Simulation summary

Compound, Symmetry, Case, Theory, Remark, Highest zone-center phonon frequency [cm-1], expt.
IrBa, "R-3m, No. 166", -, r2SCAN, without LO-TO splitting, 124, -
Mg2SiO4, "P-3m1, No. 164", +3.6% strain applied along the [11-20] axis, PBEsol, without LO-TO splitting, 953, unstrained Mg2SiO4 (Fd-3m): highest zone-centre phonon = 834 cm⁻¹ (Raman)
GeSn2, "P3m1, No. 156", "+4.5% [0001] uniaxial strain, lateral dimensions fixed", PBEsol, without LO-TO splitting, 204, -
ZnAgSrGe2, "I-4m2, No. 119", -, PET-OMat-S (machine-learned potential), without LO-TO splitting, 219, -
Sn6CSi3, "R3m, No. 160", -, PET-OMAD-S (machine-learned potential), without LO-TO splitting, 704, -
Hg2Mg2S3Se, "R3m, No. 160", biaxially strained by -2% in the (11-20) plane, r2SCAN, without LO-TO splitting, 370, -
Ga2C, "P63/mmc, No. 194", -, r2SCAN, without LO-TO splitting, 542, -
Ga2CuLiO4, "P-6m2, No. 187", -, PBEsol, without LO-TO splitting, 884, -
W2SiGe, "Pmmm, No. 47", -, PET-OMAD-S (machine-learned potential), without LO-TO splitting, 344, -
TaLuN2, "P63/mmc, No. 194", -, HSE06, without LO-TO splitting, 696, -
TiYS, "P4/nmm, No. 129", -, r2SCAN, without LO-TO splitting, 315, -
Ta3V2W, Cmmm, -, PET-MAD-S 1.6 (machine-learned potential), without LO-TO splitting, 236, -
ScBaGeF, "P4/nmm, No. 129", biaxially strained by +2% in the (110) plane, PBEsol, without LO-TO splitting, 254, -
GaIn4P2Sb3, "R3m, No. 160", biaxially strained by +0.8% in the (0001) plane, PET-OMat-S (machine-learned potential), without LO-TO splitting, 290, -
Pt10RhIr, "I4/mmm, No. 139", at 1.5 GPa, PBEsol, without LO-TO splitting, 213, -
Al4TeSeS2, "R3m, No. 160", at 4 GPa, PET-OMAD-S+D3(BJ) (machine-learned potential), without LO-TO splitting, 488, -